Simulation summary

We ran DFT (r2SCAN) on Cd2SSe (P3m1) (+2.25% biaxial strain in the (0001) plane, other dimensions held) and found that its theoretical minimum vertical band gap is 1.182 eV.
We ran DFT-PBE on KNaGeF6 (F-43m) (-1.5% biaxial strain in the (001) plane, other dimensions held) and found that its strain energy per atom is 2.412 meV/atom and its direction-averaged in-plane stress σip (positive for tension) is -1.389 GPa.
We ran DFT-PBEsol on L12 YIn3 and found that its DOS within ~0.2 eV of EF is 0.477 states/eV per atom, its shear modulus (VRH average) is 31.14 GPa, its E_Hill is 80.43 GPa, its stiffness matrix element C11 is 102.7 GPa, its stiffness matrix element C12 is 45.07 GPa and its stiffness matrix element C44 is 32.81 GPa.
When MgCoTi4O8 (F-43m) is calculated with DFT-PBEsol (remark: doubtful), the DOS within ~0.4 eV of EF is 0.609 states/eV per atom and the maximum atom-resolved spin moment is 1.955 Bohr magnetons.
When ordered Sn0.5Ge0.5S (P4/mmm) is calculated with DFT-PBE (remark: doubtful: it includes the strain energy of another functional's geometry), the heat of formation is -0.26 eV atom⁻¹.
We ran DFT-PBE on Pb2GaNbO6 (P4/mmm) (remark: doubtful: it includes the strain energy of another functional's geometry) and found that its heat of formation is -1.87 eV atom⁻¹.
Measurements on In0.5Al0.5N (alloy, wurtzite, P63mc) find an optical gap of 2.56 eV (film, sputtered on sapphire, degenerate n-type 10^20-10^21 cm-3, Burstein-Moss shifted). We ran HSE03 on ordered In0.5Al0.5N (Pmn21) (at 4.5 GPa) and found that its theoretical minimum vertical band gap is 1.961 eV.
When ordered W0.5Mo0.5O2 (P-6m2) is calculated with DFT-PBE, the average electron effective mass is 0.64 m_e.
Measurements on HfSi (Pnma) find a density of 10.28 g/cm³ (X-ray). When HfSi (Cmcm) is calculated with DFT-PBE, the crystallographic density Dx is 8.526 g/cm³, the mean nearest-neighbour distance is 2.724 angstrom, the length of lattice vector a is 3.742 angstrom, the unit-cell parameter b is 6.461 angstrom, the lattice parameter c is 6.657 angstrom and the mean distance between the hafnium site and the 10 closest atoms is 3.047 angstrom.
Experimentally, unstrained AgO (P21/c) has a volume of 13.33 Å³/atom (diffraction). We ran WC on monoclinic AgO (+0.8% biaxial strain in the (001) plane) (remark: doubtful) and found that its volume per atom is 13.0 A^3/atom.
When Ni3CuAl2 (P-6m2) is calculated with DFT-PBE, the heat of formation is -0.40 eV atom⁻¹.
When WVSeTe3 (P3m1) is calculated with DFT-PBE (remark: doubtful: it includes the strain energy of another functional's geometry), the heat of formation is -0.29 eV atom⁻¹.